Simulation summary

- Mo2AsS2 in P2_1/m, no. 11: the RPA on the bulk modulus (on r2SCAN's orbitals) B0 (RPA) 116.3 GPa
- Ti3SnO8 in P2, no. 3: r²SCAN rigidity modulus 92 GPa, E 242 GPa
- chalcopyrite ZnGeP2 in I-42d: a learned potential, Reuss's bound at 300 K, on a structure that the potential relaxed and DFT didn't Reuss bulk modulus at 300 K from a machine-learning interatomic potential 84.2 GPa [measured: bulk modulus 79 GPa (energy-dispersive x-ray diffraction in a diamond anvil cell)]
- HgCo2S4(100) surface in Fd-3m, no. 227, spin-paired calculation: r2SCAN+rVV10 (remark: may be polar) surface energy 1.01 J m⁻²
- Li2SbSe3 in P-1, (100) surface: r²SCAN surface energy 0.21 J m⁻²
- La2SnSe in I41/amd: HSE calculated band gap Eg 0.00 eV
- Mn2Pt5Ga in Cmmm, (221) surface: r²SCAN surface energy 1.66 J m⁻²
- BaNi2Sb4 in Fddd: r²SCAN ΔEf -0.37 eV per atom
- Fe3Co4In in P4/mmm, no. 123: r²SCAN largest site-resolved magnetic moment 3.11 Bohr magnetons, magnetization 1.78 T, abs(P(EF)) 91 %, energy gain of the FM state over the most stable alternative spin configuration 220 meV per magnetic atom
- Sn3S4 in C2/m, (001) surface: r2SCAN+rVV10 VBM depth below vacuum 5.37 eV
- Y4Si3(321) surface in I-43d, no. 220: r²SCAN surface energy 1.33 J m⁻²
- AlRu2O6 in P4_2/mnm, no. 136: r²SCAN largest site-resolved magnetic moment 1.22 Bohr magnetons, magnetization 0.00 T, abs(P(EF)) 0.00 %, energy gain of the FM state over the most stable alternative spin configuration -163 meV per magnetic atom
- La2TcN3 in Immm, no. 71, spin-paired calculation: r²SCAN volume per atom 15.5 Å3/atom
- Hf2Co12P7 in P-6, no. 174: r²SCAN largest site-resolved magnetic moment 1.24 Bohr magnetons, magnetization 0.35 T, abs(P(EF)) 37 %, energy gain of the FM state over the most stable alternative spin configuration 55 meV per magnetic atom
- chalcopyrite silver aluminium telluride: HSE calculated band gap Eg 2.06 eV [measured: band gap 2.27 eV (chalcopyrite, 300 K)]
- Cd3AsI3 in Pm: HSE calculated band gap Eg 1.85 eV